Computed values

With r2SCAN, we obtain for BaFe$_{2}$TeSe$_{2}$ (space group Pm, #6) a volume of 27.2 Å³/atom.

As measured, CdTiO3 (Pna21) has a volume of 11.03 Å³/atom (diffraction). With r2SCAN, we obtain for cadmium titanate (CdTiO$_{3}$) (space group R3c, #161) a volume of 11.3 Å³/atom.

Calculations on RbCdIn$_{2}$P$_{3}$ (space group P4$_{2}$/mmc, #131) with r2SCAN yield a volume of 28.0 Å³/atom.

With PBE, we obtain for RbLuTiO$_{4}$ (space group P4/nmm, #129) a volume of 14.6 Å³/atom.